First-principles data

Calculations on SnPuRa2O6 in #225 with DFT-r2SCAN yield an atomic volume of 15.9 Å^3/atom.
With DFT-r2SCAN, we obtain for Al2CuPdIr2Ti2 in #115 an atomic volume of 14.2 Å^3/atom.
With DFT-r2SCAN, we obtain for NpTl4F10 in #12 an atomic volume of 17.6 Å^3/atom.
Calculations on InMg in #166 with DFT-r2SCAN yield an atomic volume of 23.3 Å^3/atom. As measured, InMg (P4/mmm) has a volume of 23.03 Å³/atom (diffraction).
With DFT-r2SCAN, we obtain for Co6Nb3Ta4 in #166 an atomic volume of 14.2 Å^3/atom.
With DFT-r2SCAN, we obtain for Ni3Tm2Si5 in #72 an atomic volume of 14.5 Å^3/atom.
With DFT-r2SCAN, we obtain for ZnHf2C in #166 an atomic volume of 16.0 Å^3/atom.
Calculations on VSc3Na4Te8 in #166 with r2SCAN+rVV10 yield an atomic volume of 27.9 Å^3/atom.
With DFT-r2SCAN, we obtain for SrScPt2Zn2 in P-3m1 an atomic volume of 20.5 Å^3/atom.
With r2SCAN+rVV10, we obtain for C12H17NO4S in #4 an atomic volume of 8.3 Å^3/atom.
Calculations on SnAu2Gd2 in #127 with DFT-r2SCAN yield an atomic volume of 24.0 Å^3/atom.
Calculations on IrY7S5 in #36 with DFT-r2SCAN yield an atomic volume of 22.5 Å^3/atom.
With DFT-r2SCAN, we obtain for CuPdSc2 in #123 an atomic volume of 17.4 Å^3/atom.
With r2SCAN+U, we obtain for CaMnTi(PO4)3 in Cc an atomic volume of 12.8 Å^3/atom.
Calculations on V2AlC in R-3m with DFT-r2SCAN yield an atomic volume of 12.1 Å^3/atom.
With DFT-r2SCAN, we obtain for K5ClF4 in #166 an atomic volume of 20.9 Å^3/atom.
With r2SCAN+U+rVV10, we obtain for InMnCsCl4 in #11 an atomic volume of 30.5 Å^3/atom.
With r2SCAN+rVV10, we obtain for Mo3K2As3 in #187 an atomic volume of 24.4 Å^3/atom.
With r2SCAN+U, we obtain for FeRbP2O7 in #14 an atomic volume of 13.7 Å^3/atom. In experiments on it, the volume is 13.55 Å³/atom (293 K, diffraction).
With DFT-r2SCAN, we obtain for Rh5Mn3 in #38 an atomic volume of 13.8 Å^3/atom.
With r2SCAN+rVV10, we obtain for HgNa2K2Sb2 in #166 an atomic volume of 39.0 Å^3/atom.
With DFT-r2SCAN, we obtain for PdRuLa2C in #123 an atomic volume of 21.7 Å^3/atom.
Calculations on Zn5NiLa6 in #71 with DFT-r2SCAN yield an atomic volume of 25.6 Å^3/atom.
With r2SCAN+rVV10, we obtain for Nb6CsI11 in #182 an atomic volume of 35.1 Å^3/atom. Measurements on Nb6CsI11 (P6322) find a volume of 34.67 Å³/atom (diffraction).